Computed values

Within Tersoff (force field), wurtzite ZnO (space group P63mc) (-0.8% uniaxial strain along [1-100]) is found to have a lowest optical phonon at the zone centre (negative if imaginary) of 109.3 cm⁻¹. Within DFT (LDA), Ni4N (space group Pm-3m) is found to have a lowest optical phonon at the zone centre (negative if imaginary) of 105.9 cm⁻¹. A 2D form of GeSe (germanium selenide) was studied in DFT-PBE, where its lowest optical phonon at the zone centre (negative if imaginary) equals 73.59 cm⁻¹. Experimentally, YF3 (Pnma) has an electronic permittivity of 2.453 (along c, 295 K, polarized infrared reflectance). YF3 (yttrium fluoride) (space group No. 164) was studied in DFT-PBEsol, where its lowest optical phonon at the zone centre (negative if imaginary) equals 136.1 cm⁻¹ and its mean electronic relative permittivity equals 2.418.